K3AlAs2 (P-1): calculated and measured properties

Volume: lab: 31.57 Å³/atom (diffraction) | calculated: r²SCAN+rVV10 30.85 Å³/atom